Calculations on a Te substitutional on B in Ni2B (I4/mcm, #140) (1 in every 8 substituted) with HSE06 hybrid DFT yield a density of states within about 0.4 eV of the Fermi energy of 0.299 states/eV per atom. With WC, we obtain for I substituting for Se (next to 2 Mg) in BaCa2MgSe4 (Cmcm) (12.5% I) (remark: doubtful) a net spin magnetisation per cell of 0.001 μ_B and a maximum atom-resolved spin moment of 0.000 μ_B. Calculations on a neutral Te-site vacancy (site 4 of 4) in Cd4Hg3Se3Te4 (Cm, #8) (42-atom supercell) with r2SCAN meta-GGA yield a mean radial displacement of the defect's first coordination shell (positive outward) of -0.401 Å and a displacement d_max of the most displaced host atom of 0.921 Å. With PBE0, we obtain for an In substitutional on Cu (site 1 of 2) in Cu3Nb2O8 (P-1, #2) (1 in every 6 substituted) (remark: not the ground state; doubtful: the cell isn't fully relaxed) a theoretical maximum bandgap in the neighbourhood of the Fermi energy of 1.754 eV, a theoretical energy separation between the highest filled and lowest empty states of 0.917 eV, a net spin magnetisation per cell of 4 μ_B and a maximum atom-resolved spin moment of 0.767 μ_B. Experimentally, Cu3Nb2O8 (P-1) has a band gap of 2.5 eV (film, 145 nm, 295 K, UV-vis absorption edge). With HSE06 hybrid DFT, we obtain for AcHO2 (P21/m, #11) a mean atomic volume of 14.9 Å³/atom. With HSE06 hybrid DFT, we obtain for InGaAl3As3Sb2 (C222, #21) a mean atomic volume of 26.4 Å³/atom. Calculations on Mg4Pt2GaSi(11-20) (P-6m2, #187) (thickness t = 6.5 Å) with r2SCAN+SOC (remark: doubtful: it includes the strain energy of another functional's geometry) yield a specific surface energy of 1.22 J m⁻². With MS1, we obtain for neutral antisite Al on the Se sublattice in CuAlSe2 (P42/m, #84) (32-atom cell, chemical potentials of the pure elements) (remark: doubtful: it includes the strain energy of another functional's geometry) an energy of formation of 3.28 eV. Calculations on a vanadium substitutional on Sn in MgGa2SnN4 (I-42m, #121) (1 in every 4 substituted) with r2SCAN meta-GGA yield a theoretical maximum bandgap in the neighbourhood of the Fermi energy of 1.663 eV and a theoretical energy separation between the highest filled and lowest empty states of 0.000 eV. With r2SCAN meta-GGA, we obtain for a neutral Ta vacancy (site 1 of 3) in Ta3MoC2 (P3m1) (24-atom cell) a density of states within about 0.4 eV of the Fermi energy of 0.372 states/eV per atom. Calculations on a N substitutional on O in RbAgO2 (Cmcm, #63) (1 in every 16 substituted) with r2SCAN meta-GGA yield a net spin magnetisation per cell of 1 μ_B and a maximum atom-resolved spin moment of 0.779 μ_B. With HISS+SOC, we obtain for Sc4IrCu2In (C2/m, #12) a theoretical bandgap of 0.00 eV. With GGA-PBEsol, we obtain for SrAu2ZnSn(100) (I-4m2, #119) (thickness t = 4.4 Å) a density of states within about 0.2 eV of the Fermi energy of 0.675 states/eV per atom. Calculations on a slab cut parallel to the (001) plane of Ca2In2Bi3 (~10 Å thick ({0001} of the parent hexagonal lattice), outermost In replaced by Tl) with DFT-LDA yield a workfunction of 4.11 eV. Calculations on Zn2Cd3HgS4Se2 (P1) with HSE06 hybrid DFT yield an energy relative to the composition-weighted average of Cd3Hg3S4Se2 and Zn3Cd3S4Se2 in their P1 forms of -3.309 meV atom⁻¹. Calculations on a neutral interstitial O atom in YAl6 (P4/nbm, #125) (28-atom supercell, Al-rich conditions) with HSE06 hybrid DFT (remark: doubtful: it includes the strain energy of another functional's geometry) yield an energy of formation of -3.36 eV. Calculations on Fe substituting for Ni (site 1 of 2) in Ni3Se4O10Cl2 (C2/m) (16.7% Fe) with N12 (remark: not the ground state) yield a net spin magnetisation per cell of 14 μ_B and a maximum atom-resolved spin moment of 3.564 μ_B. With r2SCAN+rVV10, we obtain for Ti4Ag3(110) (I4/mmm, #139) (thickness t = 4.1 Å) a density of states within about 0.2 eV of the Fermi energy of 1.301 states/eV per atom. Calculations on a Co substitutional on Ag (4-fold site) in Ag3PO4 (P-1, #2) (1 in every 12 substituted) with GGA-PBEsol (remark: doubtful: the moment doesn't fit the electron count, so bands are partly filled on this k-mesh) yield a net spin magnetisation per cell of 2.423 μ_B and a maximum atom-resolved spin moment of 2.160 μ_B. With GGA-PBEsol, we obtain for rhombohedral LaFeO3 (R-3c) a density of states within about 0.4 eV of the Fermi energy of 0.557 states/eV per atom, a spin polarization around the Fermi energy of -62.97 % and a maximum atom-resolved spin moment of 2.592 μ_B. Experimentally, LaFeO3 (orthorhombic perovskite, Pnma) has an ordered moment of 4.6 μB (for Fe). With GGA-PBEsol, we obtain for In6P5As(100) (C2, #5) (thickness t = 12.5 Å) an ionization potential of 5.13 eV. With r2SCAN+SOC, we obtain for neutral antisite Pb on the S sublattice (site 3 of 3) in Pb8S5SeTe2 (P2/m, #10) (32-atom cell, chemical potentials of the pure elements) (remark: doubtful: it includes the strain energy of another functional's geometry) an energy of formation of 2.38 eV. Calculations on Na substituting for Sc (15-fold site) in Sc5Ge3 (P63/mcm) (1 in 20) with r2SCAN meta-GGA yield a density of states within about 0.4 eV of the Fermi energy of 0.573 states/eV per atom. With AM05, we obtain for a vanadium substitutional on Ti (site 1 of 3) in ZrTi5C6 (P-3m1, #164) (V doping level: 20%) a density of states within about 0.4 eV of the Fermi energy of 0.251 states/eV per atom. Calculations on a Zr substitutional on Ta (site 1 of 2) in TaWMoP3 (P-6m2, #187) (1 in every 6 substituted) with PET-OMat-S (machine-learned potential) yield a substitution energy E_sub of -0.62 eV. With HISS, we obtain for Y2AuAg3 (P4mm) a density of states within about 0.4 eV of the Fermi energy of 0.273 states/eV per atom. Calculations on an Al substitutional on In in Bi2Te3-type In2Te3 (1 in every 14 substituted) with r2SCAN+D3(BJ) yield a density of states within about 0.4 eV of the Fermi energy of 0.296 states/eV per atom. Calculations on neutral antisite Te on the S sublattice (site 1 of 5) in Hf3ZrS5Te3 (P3m1, #156) (48-atom supercell) with r2SCAN+D3(BJ) yield a mean radial displacement of the defect's first coordination shell (positive outward) of 0.104 Å and a displacement d_max of the most displaced host atom of 0.138 Å. Calculations on ZrNbTiGe2 (Cmmm, #65) with r2SCAN meta-GGA yield a theoretical bandgap of 0.00 eV. With PET-OMat-S (machine-learned potential), we obtain for a Fe substitutional on Al in HfZrInAl (P4mm, #99) (1 in every 8 substituted) a substitution energy E_sub of 0.84 eV. With GW (G₀W₀@r2SCAN), we obtain for Ga2Te5 (Cmc21) a theoretical bandgap of 1.32 eV. In the lab, Ga2Te5 (I4/m) shows a smallest direct gap of 1.36 eV (film, optical absorption corrected for scattering). Calculations on Li3AcP2 (P-3m1) with HSE06 hybrid DFT yield a unit-cell edge length a of 7.447 Å, a cell length b of 4.300 Å, a unit-cell parameter c of 7.061 Å, a density of 4.551 g cm⁻³, a mean nearest-neighbour distance of 2.670 Å and a mean nearest-neighbour (NN) distance of phosphorus for a coordination number of 4 of 2.575 Å.